Computed values

| formula | symmetry | lab value | method | result |
|---|---|---|---|---|
| tetragonal Al2 Fe5 V1 | #139 | - | DFT (r2SCAN) | ħω_p 4.04 eV; RMS Fermi velocity 3.60 ×10⁵ m/s; resistivity–mean free path product (ρλ) 12.5 ×10⁻¹⁶ Ω m²; smallest principal plasma frequency 3.47 eV; maximum plasma frequency 4.30 eV; ρλ product along the best axis 11.8 ×10⁻¹⁶ Ω m² |
| CH3O4PZn | R-3 | - | r2SCAN+rVV10 | bulk modulus 42 GPa |
| tetragonal Al2 Mg2 Zn1 | #127 | - | DFT (r2SCAN) | L* 91; CIE a* 0.00; CIELAB b* 0.00; chroma in the CIE L*a*b* colour space 0.00 |
| rhombohedral C2 Mo1 Ti1 | #166 | - | DFT (r2SCAN) | ħω_p 5.12 eV; RMS Fermi velocity 5.69 ×10⁵ m/s; resistivity–mean free path product (ρλ) 10.9 ×10⁻¹⁶ Ω m²; smallest principal plasma frequency 4.31 eV; maximum plasma frequency 5.48 eV; ρλ product along the best axis 9.48 ×10⁻¹⁶ Ω m² |
| monoclinic F8 H2 Na2 Sn1 | #12 | - | DFT (r2SCAN) | n(F 2p) per atom summed over filled states 5.6; mean energy of the filled fluorine 2p states measured from the valence band edge -1.25 eV |
| tetragonal Ge1 La1 O1 Rh1 | #129 | - | DFT (r2SCAN) | bulk modulus 94 GPa |
| tetragonal Be1 Co1 Pt4 | #123 | - | DFT (r2SCAN) | net magnetic moment μ 0.47 μB per atom |
| In3Te3I | Pnma | volume 35.72 Å³/atom (diffraction) | r2SCAN+rVV10 | cell volume per atom 36.4 A^3/atom |